First-principles data

MgPbS2 (P4/mmm); r2SCAN meta-GGA (remark: doubtful: the gap is so narrow that the bands may be crossed or inverted); calculated minimum direct band gap 0.496 eV
half-Heusler HfPdSn (F-43m); DFT (PBE); calculated minimum direct band gap 1.257 eV
InScAl2O6 (P21/c), +1% biaxial strain in the (001) plane, other dimensions held; HSE06 hybrid DFT; calculated minimum direct band gap 3.295 eV
Rb2Se5 (P212121), on the lattice of Cs2Se5; PBEsol+D3(BJ); calculated minimum direct band gap 0.974 eV
cubic Mg₃ZnTe₄ (P4̄3m), -2% (111) biaxial strain; PBE0@PBE; calculated minimum direct band gap 3.279 eV
ScIn2Al3N6 (P3m1); HSEsol; calculated minimum direct band gap 1.760 eV
cubic In₃GaP₄ (P4̄3m), -1.2% uniaxial deformation along [110]; PBE0@PBE; calculated minimum direct band gap 2.278 eV [experiment: In0.75Ga0.25P (P63mc): band gap 1.6 eV (nanostructure, 10 K, photoluminescence assigned to band-to-band emission)]
orthorhombic SnGeO₄ (Cmmm); HSE06@PBE; calculated minimum direct band gap 2.345 eV
trigonal In₂AlAs₃ (P3m1); HSE06 hybrid DFT; calculated minimum direct band gap 0.766 eV
α-PbO2-type SnO2 (Pbcn), -0.75% uniaxial strain along [100]; HSE03; calculated minimum direct band gap 2.861 eV [experiment: SnO2 (Pbcn): band gap 3.74 eV (film, optical transmission)]
orthorhombic Na₅LiS₆ (Amm2); r2SCAN meta-GGA; calculated minimum direct band gap 1.964 eV
CaSnZnO3 (P4mm); DFT (PBE) (remark: doubtful: the gap is so narrow that the bands may be crossed or inverted); calculated minimum direct band gap 0.635 eV